Simulation summary

Hg2MgTe6Zn3 (#156), under biaxial strain of -2.4% in the (10-10) plane by SevenNet-l3i5 (machine-learned potential) → strain-induced change in total energy 7.099 meV atom⁻¹, mean biaxial stress (tension positive) -1.435 GPa
AsCdKNaSbZn (#156) by DFT-PBEsol → V/N 27 A^3/atom
C10H4Cl5NO2S (#2), -3% strain applied along the [001] axis by HSE06+D3(BJ) → electron effective mass m* 3.84 m_e
CLa4SSe (#74) by DFT-r2SCAN → DOS within ~0.4 eV of E_F 0.649 states/eV per atom
Al2CuNi2Pt (#38), -1.6% strain applied along the [001] axis by EAM (force field) → V/N 13 A^3/atom
Al6TiW2 (#21), at 6 GPa by WC → DOS within ~0.2 eV of E_F 0.781 states/eV per atom
CsKTl2Se4 (I422), I422 order with 33% unlike pairs by r²SCANh (remark: doubtful: it includes the strain energy of another functional's geometry) → energy difference ΔE with respect to the I422 arrangement having 100% dissimilar-atom pairs -5.004 meV atom⁻¹
TiCr2 (Fd-3m), +2.4% uniaxial strain along [111] by MGGAC (remark: doubtful: the k-mesh, or the interpolation on it, may be too coarse) → DOS within ~0.2 eV of E_F 0.486 states/eV per atom
Gd2CN2O2 (P-3m1), -1.6% biaxial strain in the (0001) plane by DFT-PBEsol → strain along the (0001) plane normal 1.261 %
ilmenite-type O3SiZn by DFT-r2SCAN (remark: doubtful) → directionally averaged hole effective mass (harmonic mean) 2.161 m_e
Mg2TiO4 (Imma) by DFT-HSE06 → largest Mg–ligand distance in the first coordination shell 2.139 Å
Ga2AlN2Sb (P3m1) by RPA@r²SCAN → formation energy -0.5 eV atom⁻¹
C10H10F6IN2P (#12) by r²SCAN+D4 (remark: doubtful) → directionally averaged hole effective mass (harmonic mean) 1.686 m_e
CoMnS3 (#11) by PBEsol+DMFT → calculated bandgap energy 0.0 eV
BiLaNa2S4 (#2), -2% strain applied along the [001] axis by DFT-r2SCAN → directionally averaged hole effective mass (harmonic mean) 0.992 m_e, strain-induced change in total energy 2.089 meV atom⁻¹, uniaxial stress σ (positive in tension) -1.351 GPa
Ba5BiPO2 (Cm) by DFT-PBEsol → formation energy -1.7 eV atom⁻¹
CaAu5Ga2 (Immm) by DFT-r2SCAN → calculated bandgap energy 0.0 eV
Ba3SrGe2O8 (Amm2), +1.5% shear strain between [100] and [010] by rigid-ion Morse (force field) → strain-induced change in total energy 0.353 meV atom⁻¹, stress in shear 0.532 GPa
MgNiO6Sn2 (#146), FM state by PBEsol+U → net magnetization 0.2 Bohr magnetons per atom
Cr3Si-type Mo3Pt by DFT-r2SCAN → V/N 16 A^3/atom [experimental value: volume 15.50 Å³/atom (diffraction)]
GeHgLi2S3Se (#1), ordered, space group P1, 50% unlike pairs by DFT-HSE06 → V/N 22 A^3/atom
CoGeV (#62), under biaxial strain of -2.4% in the (001) plane by DFT-PBEsol → strain-induced change in total energy 15.79 meV atom⁻¹, mean biaxial stress (tension positive) -8.524 GPa
As2Sc3Se (#194), -3% strain applied along the [0001] axis by mBEEF → DOS within ~0.4 eV of E_F 0.301 states/eV per atom
Hf2SSe5Sn (#156), (0001) in-plane biaxial strain of +2%, no out-of-plane cell relaxation by DFT (LDA) → electron effective mass m* 0.44 m_e